antifluorite Mg$_2$C, substitutional lead impurity at the magnesium site (Pb$_\text{Mg}$), 1 in 32
functional: PBEsol
computed largest energy gap near the Fermi level: 0.529 eV
computed energy of the lowest unoccupied state relative to the highest occupied state: 0.000 eV

8H-SiC [#186], substitutional tin impurity at the silicon site (Sn$_\text{Si}$) (site 4 of 4), 3.12% Sn
functional: DD-r2SCANH
computed largest energy gap near the Fermi level: 2.922 eV
computed energy of the lowest unoccupied state relative to the highest occupied state: 2.922 eV
expt.: undoped SiC (8H, P63mc): band gap 2.86 eV (indirect, exciton gap)

orthorhombic CuSiO$_3$ [#51], substitutional scandium impurity at the copper site (Sc$_\text{Cu}$), 8.33% Sc
functional: HSE06+D3(BJ)
remark: not the ground state
computed largest energy gap near the Fermi level: 3.075 eV
computed energy of the lowest unoccupied state relative to the highest occupied state: 0.097 eV
net magnetic moment of the simulation cell (spin only): 10 μ_B
maximum site-projected spin moment: 0.775 μ_B
expt.: undoped CuSiO3 (dehydrated dioptase, R-3): band gap 3.52 eV (powder, 300 K, UV-VIS reflectance)

15R-ZnS [R3m], Nb substituting for Zn (site 4 of 5), 6.67% Nb
functional: HSE06
computed largest energy gap near the Fermi level: 1.188 eV
computed energy of the lowest unoccupied state relative to the highest occupied state: 0.650 eV
net magnetic moment of the simulation cell (spin only): 3 μ_B
maximum site-projected spin moment: 1.894 μ_B
expt.: undoped ZnS (sphalerite, F-43m): band gap 3.6 eV (at Γ)